{"compound": "AgCl₃K", "space_group": "I4/m", "method": "HSEsol", "mean atomic volume [Å^3/atom]": 25}
{"compound": "AuGd", "space_group": "Cmcm", "expt.": "AuGd (Pm-3m): volume 23.35 Å³/atom (diffraction)", "method": "r2SCAN", "mean atomic volume [Å^3/atom]": 24}
{"compound": "Bi₂O₆PbTi", "space_group": "P2₁", "method": "r2SCAN", "mean atomic volume [Å^3/atom]": 16}
{"compound": "FeV", "space_group": "Pm3̄m", "expt.": "volume 12.32 Å³/atom (diffraction)", "method": "PBE", "mean atomic volume [Å^3/atom]": 12}
{"compound": "Co₂LiO₃", "space_group": "C2/m", "method": "r2SCAN+U", "mean atomic volume [Å^3/atom]": 9}
{"compound": "Cl₅Cs", "space_group": "I4/mmm", "method": "r2SCAN+rVV10", "mean atomic volume [Å^3/atom]": 32}
{"compound": "huntite-type B₄Fe₃LaO₁₂", "expt.": "volume 10.09 Å³/atom (diffraction)", "method": "PBE", "mean atomic volume [Å^3/atom]": 11}
{"compound": "ZrS2", "space_group": "P63mc", "method": "PBE", "mean atomic volume [Å^3/atom]": 27}
{"compound": "Cl₂Cs₂I₂Sr", "space_group": "I4/mmm", "method": "r2SCAN+rVV10", "mean atomic volume [Å^3/atom]": 43}
{"compound": "BaLi₂Te₂", "space_group": "I4/mmm", "method": "PBE", "mean atomic volume [Å^3/atom]": 29}
{"compound": "Ag₃MnO₈V₂", "space_group": "C2/m", "method": "r2SCAN+U", "mean atomic volume [Å^3/atom]": 13}
{"compound": "NaO₃Sb", "space_group": "Imma", "expt.": "NaO3Sb (R-3): volume 12.92 Å³/atom (diffraction)", "method": "r2SCAN", "mean atomic volume [Å^3/atom]": 11}